DFT results

L12 TiNi3
functional: r2SCAN+rVV10
G_VRH: 109.7 GPa
Hill-averaged Young's modulus: 281.8 GPa
elastic constant C11: 326.0 GPa
elastic constant C12: 164.4 GPa
elastic constant C44: 134.5 GPa
polycrystalline Poisson's ratio ν (Hill average): 0.285

CoPd3SiGe3 [Pm, monoclinic]
functional: AM05
volume: 14.7 A^3/atom

Sr2ZrSnO6 [I4/m, tetragonal]
functional: PBEsol
calculated band gap: 4.09 eV

InGaS2 [P-6m2]
functional: PBE0@PBE
calculated lowest direct band-gap energy E_dir: 2.522 eV

CuAlSSe [R3m], -2.25% biaxial strain in the (11-20) plane, other dimensions held
functional: PBE
remark: without LO-TO splitting
maximum zone-center phonon frequency (no LO-TO splitting): 519 cm-1

CrZnSSe [Cm, monoclinic]
functional: MACE-MPA-0 (machine-learned potential)
remark: not the ground state; doubtful
heat of formation: -0.50 eV/atom

GaPt7 [Fm-3m, cubic]
functional: MACE-MPA-0 (machine-learned potential)
heat of formation: -0.24 eV/atom

GeSb2SeTe3, ultrathin sheet, in-plane uniaxial ε = +1.2%, ⊥ shortest lattice translation
functional: PBEsol
calculated lowest direct band-gap energy E_dir: 0.704 eV

In2B2PSbAs2 [C2, monoclinic]
functional: PBE
volume: 20.8 A^3/atom

Zr2FePt3 [R-3m, rhombohedral], +1.8% [0001]/[1-100] shear strain
functional: PBEsol
average DOS within approximately ±0.2 eV of the Fermi level: 1.020 states/eV per atom
spin polarization ratio near the Fermi energy: -41.17 %
highest spin moment of any atom: 2.318 μ_B
strain energy Es: 1.128 meV atom⁻¹
shear stress τ: 1.311 GPa

Ti2NiZn [P4/mmm, tetragonal]
functional: MACE-MPA-0 (machine-learned potential)
heat of formation: -0.25 eV/atom

AuInCr4S8 [F-43m, cubic], AFM, alternating (001) planes
functional: r2SCAN
remark: doubtful: it includes the strain energy of another functional's geometry
total energy with respect to the ferromagnetically initialized calculation: 58.68 meV per Cr atom

InAl [Cmmm, orthorhombic]
functional: LDA
calculated band gap: 0.00 eV

wurtzite ZnSe [P63mc]
functional: Stillinger-Weber (force field)
volume: 22.8 A^3/atom
observed: volume 22.39 Å³/atom (diffraction)

SiC [P3m1], +3% uniaxial strain along [0001]
functional: PET-OMat-S (machine-learned potential)
volume: 10.8 A^3/atom
observed: unstrained SiC (R3m): volume 10.33 Å³/atom (diffraction)

RbMoIn2F6 [Fm-3m, cubic]
functional: r2SCAN
volume: 19.9 A^3/atom

Ba2CaHf3O9 [P-3m1, trigonal]
functional: SCAN
remark: doubtful: it includes the strain energy of another functional's geometry
heat of formation: -3.71 eV/atom

LiSbS2 [R-3m, rhombohedral], -1% strain applied along the [11-20] axis
functional: PET-OMat-S+D3(BJ) (machine-learned potential)
strain energy Es: 0.502 meV atom⁻¹
uniaxial normal stress (compression negative): -0.810 GPa

GaAlN2 [P3m1, trigonal]
functional: PBEsol
remark: without LO-TO splitting
maximum zone-center phonon frequency (no LO-TO splitting): 699 cm-1

MgCo6Ge2Si4 [P6/mmm, hexagonal]
functional: PBE
lattice parameter along the a axis: 4.949 Å
cell parameter along the c axis: 7.570 Å

LaB2 [I4/mmm, tetragonal]
functional: PBEsol
average DOS within approximately ±0.2 eV of the Fermi level: 0.530 states/eV per atom
mean Fermi speed: 5.583 10⁵ m/s

TiAl5 [C2/m, monoclinic]
functional: LDA (VWN)
average DOS within approximately ±0.2 eV of the Fermi level: 0.532 states/eV per atom

Pb2NbTiO6 [P4/mmm]
functional: HSEsol
highest spin moment of any atom: 0.229 μ_B

Al5P4As [I-4]
functional: PBE
heat of formation: -0.60 eV/atom